Calculated properties

When Ga₂SiSe (Cm) is calculated with MACE-MPA-0 (machine-learned potential), the V/N is 23.6 Å^3/atom. When MgCdAgInS₄ (Cm) (sheared by +5.4% between the [001] and [010] axes) is calculated with HSE06, the theoretical direct gap Eg,dir is 1.544 eV and the median optical transition energy is 7.001 eV. We ran PBEsol on the Co-Ni compound Co₅Ni₂ (C2/m) and found that its V/N is 10.4 Å^3/atom. We ran TASK on tetragonal ZrO₂ (sheared by +2.25% between the [100] and [001] axes) (remark: doubtful) and found that its hole effective mass mh* harmonically averaged over directions is 1.529 m_0. We ran SevenNet-l3i5 (machine-learned potential) on the Ta-Co-Rh compound Ta₄CoRh (F4̄3m) (remark: not the ground state; without LO-TO splitting) and found that its highest Γ-point phonon frequency is 255 1/cm. We ran MACE-MPA-0 (machine-learned potential) on the Ag-Cu compound Ag₂Cu₇ (Immm) and found that its shear modulus (VRH average) is 31.70 GPa, its aggregate Young's modulus Y (VRH) is 86.90 GPa, its ν_VRH is 0.371, its longitudinal acoustic velocity (polycrystalline average) is 4.128 km/s, its polycrystalline transverse sound velocity is 1.871 km/s and its θD from elastic constants is 264.0 K. We ran PBEsol on Cu6CoNi (P-6m2) and found that its theoretical density is 9.383 g cm⁻³, its average distance from each atom to its closest neighbor is 2.485 Å, its a-axis length is 2.485 Å, its c-axis lattice parameter is 16.51 Å and its mean distance between the copper site and the 12 closest atoms is 2.502 Å. We ran WC on the strontium gold selenide SrAu₂Se₂ (C2/c) and found that its electron effective mass is 0.28 m_0. We ran PET-OMAD-S+D3(BJ) (machine-learned potential) on Bi₂Ge₃O₉ (P6₃/m) and found that its V/N is 14.4 Å^3/atom. As measured, it has a volume of 14.86 Å³/atom (diffraction). We ran MACE-MPA-0 (machine-learned potential) on Ag₂GeO₃ (Imm2) and found that its minimum optical phonon frequency ω_min at the Γ point (imaginary modes negative) is -29.19 1/cm. When the lead gallium niobium oxide Pb₂GaNbO₆ (Fm3̄m) is calculated with HSE06, the theoretical energy gap is 3.81 eV. We ran r2SCAN on the Fe-Cu compound Fe₃Cu₅ (P2/m) (P = 16 GPa) (remark: doubtful) and found that its magnetic moment is 0.00 μB per atom.